Simulation summary

Crystal & Space group & System & Functional & Remark & Volume [Å³ per atom] & experimental value \\
\hline
MgBaSi & P4/nmm, #129 & - & PET-OMAD-S (machine-learned potential) & - & 28.6 & volume 27.88 Å³/atom (diffraction) \\
ScRuZn2 & I4/mmm, #139 & - & optB88-vdW & - & 15.4 & - \\
Na2N2C2SO & Pm & - & r2SCAN+D3(BJ) & - & 16.5 & - \\
Zn4Se2STe & Cm, #8 & - & DFT-PBEsol & - & 22.9 & - \\
CsClF6 & R-3m, #166 & +2% axial strain in the [11-20] direction & DFT-PBEsol & doubtful: two programs disagree under PBEsol & 18.5 & - \\
barium cyanamide (BaCN2) & R-3m, #166 & -1% (0001) biaxial strain & SCAN+rVV10 & - & 19.9 & - \\
GaMoO4F & P4/nmm & at 12 GPa & SevenNet-0 (machine-learned potential) & - & 12.3 & - \\
ZrPt5As & P4/mmm, #123 & - & r2SCAN+rVV10 & - & 16.5 & - \\
CsO3Cl & P2_1/m, #11 & - & MACE-MPA-0 (machine-learned potential) & - & 24.0 & CsO3Cl (R3m): volume 19.67 Å³/atom (298 K, diffraction) \\
NaIn2GaCl4 & P2/m & - & MACE-MPA-0 (machine-learned potential) & - & 30.1 & - \\
CdZn3O4 & P-4m2 & - & DFT-r2SCAN & - & 12.8 & - \\
CsLiMnTe2 & I-4m2 & - & DFT-r2SCAN & not the ground state & 33.1 & - \\
RbMgTlF4 & I4mm, #107 & - & r2SCAN+D4 & - & 16.2 & - \\
CdHg3SeTe3 & Amm2, #38 & - & Stillinger-Weber (force field) & - & 32.2 & - \\
BaHfBi2 & R-3m, #166 & -1% (0001) biaxial strain & MS-PBEl & - & 33.5 & - \\
SnGe3 & Imm2, #44 & - & DFT (LDA) & - & 24.5 & - \\
Cu2In2STeSe2 & C2, #5 & - & HISS+SOC & - & 24.9 & - \\
Zr2CN & R-3m, #166 & - & DFT-PBEsol & - & 12.3 & - \\
AlSi & P2_1/m, #11 & - & r2SCAN+D3(BJ) & - & 16.0 & - \\
Bi2Sb4O8Te & P-1 & - & DFT-r2SCAN & - & 21.1 & - \\
KNbO3 & Amm2 & -1.6% biaxial strain in the (010) plane & MS-B86bl & - & 13.3 & unstrained KNbO3 (Amm2): volume 12.94 Å³/atom (diffraction) \\
InGaP2O8 & C2, #5 & - & DFT-r2SCAN & - & 14.6 & - \\
Y4AsN3 & Pm-3m, #221 & - & DFT-HSE06 & - & 17.4 & - \\
InAl4Sb5 & Imm2, #44 & -1.5% (001) biaxial strain & DFT-PBEsol & - & 29.7 & - \\
InCuSb & F-43m, #216 & - & DFT-HSE06 & - & 22.4 & - \\
gallium niobate (GaNbO4) & F-43m, #216 & - & DFT-PBEsol & - & 25.0 & GaNbO4 (C2): volume 12.59 Å³/atom (diffraction) \\
ZrAl & P4/mmm & - & PET-OMAD-S (machine-learned potential) & - & 18.8 & - \\
Hf3TaAl2C2 & P3m1 & - & DFT-r2SCAN & - & 15.9 & - \\
BaSrAs2 & P-6m2, #187 & - & vdW-DF3-opt1 & - & 32.8 & - \\
SnSiO4 & Cmmm, #65 & under 5 GPa & SCAN & - & 9.7 & - \\
Pd4TeSe7 & P3m1, #156 & - & DFT-PBEsol & - & 19.8 & - \\
MgZr3C & Pm-3m, #221 & - & MACE-MPA-0 (machine-learned potential) & - & 19.4 & - \\